DFT results

BaCa3Zn4Ge4 in C2/m by r²SCAN+SOC => volume 23 Å^3/atom
tetragonal bismuth oxyselenide (Bi2O2Se) in I4/mmm, tetragonal by DFT (PBEsol) => volume 18 Å^3/atom; vs lab value: volume = 18.49 Å³/atom (diffraction)
HfZrMoRh in P4mm, at 6 GPa by DFT (PBEsol) => volume 17 Å^3/atom
monoclinic IrRh2P3I5Cl in Cm, monoclinic by DFT-LDA => volume 24 Å^3/atom